Calculated properties

Task: estimate the PBEsol result for Ag2CdGeS2Te2 (#42).
Answer: average DOS within approximately ±0.2 eV of the Fermi level 0.074 states/eV per atom

Q: What does LDA give for wurtzite GaP (P63mc) (+1% biaxial strain in the (11-20) plane)?
A: The volume is 20 Å^3/atom.
Experiment gives unstrained GaP (F-43m) a volume of 20.24 Å³/atom (diffraction).

Q: What does LDA give for Hf2SiGeO8 (#119)?
A: The lowest zone-center optical phonon frequency (negative if imaginary) is 95.04 1/cm.

Task: estimate the HSE06 result for Sc4P3Se (#221).
Answer: calculated energy gap 0.0 eV

Task: estimate the r2SCAN result for Ru2Al3 (#139) (-1% uniaxial deformation along [100]).
Answer: average DOS within approximately ±0.2 eV of the Fermi level 0.248 states/eV per atom, energy relative to the unstrained structure 1.187 meV/atom and uniaxial stress (+ tensile, − compressive) -2.825 GPa

Q: What does HSE06 give for Ga2BNP2 (#8)?
A: The calculated energy gap is 1.0 eV.

Q: What does r2SCAN give for Sc4Se3STe2 (#5)?
A: The εs is 21.

Q: What does r2SCAN+rVV10 give for TiV2S4Se2 (#164)?
A: The net magnetic moment μ is 0.2 Bohr magnetons per atom.

Task: estimate the r2SCAN result for HfAlB4 (#191) (1/1 SL).
Answer: room-temperature resistivity 11 uOhm cm

Task: estimate the PBEsol result for BePbSn2Te4 (#10).
Answer: crystal density 6.994 g/cm^3, average nearest-neighbor distance 2.919 Å, unit cell dimension a 7.400 Å, b-axis lattice constant 4.317 Å, c-axis lattice parameter 7.572 Å and ∠(a, c) of the conventional cell 108.9 degrees

Q: What does mBEEF give for Ir2NiSi6 (#164)?
A: The average DOS within approximately ±0.2 eV of the Fermi level is 0.225 states/eV per atom.

Q: What does SevenNet-0 (machine-learned potential) give for Ca2AlBiO6 (#87)?
A: The volume is 12 Å^3/atom.